## Ru3ZnZr8 (space group P4/mmm, No. 123)
DFT (r2SCAN) results
volume: 19.4 Å³/atom

## PdUSe4 (space group P2/m)
r2SCAN+rVV10 results
volume: 24.5 Å³/atom

## Ti6PdBi2 (space group P-62m)
DFT (r2SCAN) results
volume: 19.0 Å³/atom

## Rb3AlAs2 (space group Ibam)
r2SCAN+rVV10 results
volume: 33.6 Å³/atom

## CeNa5Se4 (space group Immm, No. 71)
r2SCAN+rVV10 results
volume: 27.8 Å³/atom

## AlMn6Ta5 (space group Immm, No. 71)
DFT (r2SCAN) results
volume: 13.9 Å³/atom

## Ag6Au3In2 (space group C2/m)
DFT (r2SCAN) results
volume: 18.1 Å³/atom

## CeHgS5Sr2 (space group Cmc21, No. 36)
r2SCAN+rVV10 results
volume: 24.6 Å³/atom

## BaCa2O4Zn (space group Cmcm, No. 63)
DFT (r2SCAN) results
volume: 14.9 Å³/atom

## Cl6CsMgMn (space group C2, No. 5)
r2SCAN+U+rVV10 results
volume: 30.0 Å³/atom

## C8H17Cl4N3O4Sn (space group Ima2, No. 46)
r2SCAN+rVV10 results
volume: 10.9 Å³/atom

## PbFe2V2O8F2 (space group C2/m)
r2SCAN+U results
volume: 13.3 Å³/atom
experiment: volume = 13.29 Å³/atom (diffraction)

## Cs3MnS3 (space group Cmce, No. 64)
r2SCAN+rVV10 results
volume: 33.5 Å³/atom

## Ba2(O2)F6 (space group P-1)
DFT (r2SCAN) results
volume: 17.3 Å³/atom

## Tb4IrIn (space group F-43m)
DFT (r2SCAN) results
volume: 26.6 Å³/atom

## YSc4Ir5 (space group P4/mmm)
DFT (r2SCAN) results
volume: 17.2 Å³/atom